DFT results

VHfZrNbO8 in I-4 by LAK (remark: doubtful: it includes the strain energy of another functional's geometry) => ΔH<sub>f</sub> -3.38 eV atom⁻¹
BInP<sub>2</sub> (11-20) surface in R3m, film thickness 7.3 Å by PBEsol => surface formation energy 0.24 J/m²
Hg2AsI in R3m, (11-20) surface, 9.0 Å film by PBEsol => electron affinity (EA) 3.94 eV
MgGeSi2O6 in R3, sheet, 1 layer by LDA => electron effective mass m* 1.12 m0
Ge3SSeTe in P3m1, two-dimensional (2D) nanosheet, 1L nanosheet by rev-vdW-DF2 (remark: doubtful) => electron affinity (EA) 5.74 eV
InGa2As2Sb in Cm, Si substituting for Ga, under -1% of biaxial strain in the (001) plane (on the ordered crystal's own axes), 1 in 10 by LDA (remark: doubtful: it includes the strain energy of another functional's geometry) => substitution energy 1.00 eV
C15 Fe<sub>2</sub>Zr in Fd-3m, Cu<sub>Fe</sub>, 1/16 substitution by PBEsol => unit-cell parameter a 6.925 angstrom, average distance from the impurity site to the 6 nearest atoms 2.487 angstrom, ΔV<sub>atom</sub>/V<sub>atom</sub> -0.202 %
BiBrO<sub>4</sub>Sc<sub>2</sub> (101) surface in P4/mmm, film thickness 3.6 Å by HSEsol => calculated minimum direct energy gap 4.117 eV
MoNi in P4/mmm by PBEsol => volume 12.7 Å^3/atom
PtSTe in P-3m1, V<sub>Pt</sub><sup>0</sup> (next to 6 Te), 24-atom host supercell by r2SCAN+D3(BJ) => DOS near E<sub>F</sub> (about ±0.4 eV) 0.235 states/eV per atom
GdCo5 in P6/mmm, La substituting for Gd, 1 in 6 by PET-OMat-S (machine-learned potential) (remark: not the ground state) => substitution energy 0.37 eV
D03 AlV<sub>3</sub> by PBEsol => volume 13.4 Å^3/atom
PbSnSTe in R3m, (11-20) surface, 4.3 Å film by HSE06 => calculated minimum direct energy gap 1.876 eV
Co2NiSi6 in I4/mmm, neutral Si interstitial, 45-atom cell by r2SCAN => DOS near E<sub>F</sub> (about ±0.4 eV) 0.177 states/eV per atom
NiPtSi<sub>2</sub> (100) surface in Pmn2<sub>1</sub>, film thickness 3.5 Å by RPBE => DOS near E<sub>F</sub> (about ±0.2 eV) 0.634 states/eV per atom
SSeW in P-3m1, two-dimensional (2D) nanosheet, number of layers: 2 by r2SCAN => electron affinity (EA) 3.45 eV
HfO<sub>6</sub>Sr<sub>2</sub>Zr in P4/mbm, Zr<sub>Hf</sub><sup>0</sup>, vs. pure elements, 40 atoms/cell by PBEsol (remark: doubtful: it includes the strain energy of another functional's geometry) => formation energy E<sub>f</sub> 0.44 eV
Pb<sub>3</sub>SeTe<sub>2</sub> (10-10) surface in P-3m1, film thickness 15.8 Å by LDA (remark: doubtful: it includes the strain energy of another functional's geometry) => surface formation energy 0.45 J/m²
AsIn<sub>4</sub>P<sub>3</sub> in R-3m, P<sub>In</sub><sup>0</sup> (next to 6 P), vs. pure elements, 32 atoms/cell by SevenNet-0 (machine-learned potential) => formation energy E<sub>f</sub> 0.44 eV
P<sub>4</sub>Ta in C2/c by MACE-MPA-0 (machine-learned potential) => ΔH<sub>f</sub> -0.35 eV atom⁻¹
As<sub>3</sub>Ga<sub>4</sub>Sb in P-43m, V<sub>As</sub><sup>0</sup>, vs. pure elements, 32 atoms/cell by PBEsol => formation energy E<sub>f</sub> 2.69 eV
MgAgAs-type AuScSn, Ag<sub>Au</sub>, 1/16 substitution by r2SCAN => unit-cell parameter a 6.466 angstrom, average distance from the impurity site to the 8 nearest atoms 2.802 angstrom, ΔV<sub>atom</sub>/V<sub>atom</sub> 0.048 %
Br<sub>2</sub>I<sub>4</sub>MgSn, two-dimensional (2D) nanosheet by PBE+D3 (remark: doubtful: it includes the strain energy of another functional's geometry) => mixing energy relative to isostructural MgSnBr<sub>6</sub> and MgSnI<sub>6</sub> sheets 1.664 meV/atom
InNi<sub>2</sub>Sb (100) surface in Pmn2<sub>1</sub>, film thickness 7.6 Å by PBEsol => DOS near E<sub>F</sub> (about ±0.2 eV) 0.542 states/eV per atom
InAl5N6 in P3m1, O substituting for N (site 2 of 6), 16.7% O by PBEsol => unit-cell parameter a 3.193 angstrom, c-axis length 15.90 angstrom, average distance from the impurity site to the 4 nearest atoms 1.919 angstrom, ΔV<sub>atom</sub>/V<sub>atom</sub> 4.098 %
As<sub>3</sub>Li<sub>4</sub>PZn<sub>4</sub> in P-43m, Li<sub>Zn</sub><sup>0</sup>, 24-atom host supercell by PBE (remark: doubtful) => M<sub>tot</sub> per cell 0.374 μ_B, maximum site-projected spin moment 0.063 μ_B
Br<sub>3</sub>Ir in C2/m, two-dimensional (2D) nanosheet, thickness 1 layer by SevenNet-0+D3(BJ) (machine-learned potential) => ΔH<sub>f</sub> -0.44 eV atom⁻¹
PdPtSe<sub>2</sub>Te<sub>2</sub> in Pm, two-dimensional (2D) nanosheet, number of layers: 2 by PBE+D3(BJ) => average nearest-neighbour interatomic distance 2.587 angstrom, z<sub>max</sub> − z<sub>min</sub> of the atomic positions 7.694 angstrom, average interlayer spacing 4.974 angstrom
Ir, thin film exposing the (001) face, approximately 10 Å thick, with Ru on the outermost Ir sites by PBEsol => DOS near E<sub>F</sub> (about ±0.2 eV) 1.169 states/eV per atom
MgO<sub>2</sub>Zn in C2/m, Sb<sub>Mg</sub> (site 2 of 2), 1/6 substitution by mBJ => calculated largest spacing between adjacent energy levels near the Fermi level 2.622 eV, calculated electronic gap between occupied and empty levels 0.000 eV; vs observed: MgO2Zn (alloy, P63mc): band gap 4.5 eV (film)
C<sub>2</sub>NbTa in P-6m2, V<sub>C</sub><sup>0</sup> (next to 2 Nb and 3 Ta), vs. pure elements, 48 atoms/cell by r2SCAN => formation energy E<sub>f</sub> 1.56 eV
TaMoN2 in P-3m1, (10-10) surface, 9.9 Å film by PBEsol => DOS near E<sub>F</sub> (about ±0.2 eV) 0.391 states/eV per atom